Computed values

Calculations on monoclinic MgTeO₄ in P2₁/c, No. 14 with HSE yield a calculated minimum direct band gap of 3.35 eV.
Calculations on Ga2TcCl6 in Fm-3m with HSE yield a calculated minimum direct band gap of 3.16 eV.
Calculations on orthorhombic Sr₂Ta₂O₇ in Cmcm, No. 63 with HSE yield a calculated minimum direct band gap of 4.50 eV, a calculated band-gap energy (incl. SOC) of 4.47 eV, a density of 6.99 g cm⁻³ and an E_compound − E_competing phases of -21 meV per atom. When Sr2Ta2O7 (Cmcm) is measured, the band gap is 4.6 eV (powder) and the band gap is 4.6 eV.
Calculations on orthorhombic CsAlTiO₄ in Imm2, No. 44 with HSE yield a calculated minimum direct band gap of 5.84 eV.
With r2SCAN0, we obtain for CaB₂O₄-I a calculated minimum direct band gap of 8.41 eV, a density of 2.74 g cm⁻³ and an E_compound − E_competing phases of 28 meV per atom. When CaB2O4 (Pbcn) is measured, the density is 2.7 g/cm³ (orthorhombic).
Calculations on monoclinic SrMg₃SnN₄ in Cm, No. 8 with HSE yield a calculated minimum direct band gap of 2.05 eV.
Calculations on monoclinic CaGa₄O₇ in C2/c, No. 15 with r2SCAN0 yield a calculated minimum direct band gap of 5.69 eV, a calculated band-gap energy (incl. SOC) of 5.69 eV, a density of 4.47 g cm⁻³ and an E_compound − E_competing phases of -5 meV per atom.
With HSE, we obtain for monoclinic SrCaYRuO₆ in Pc, No. 7 a calculated minimum direct band gap of 2.83 eV.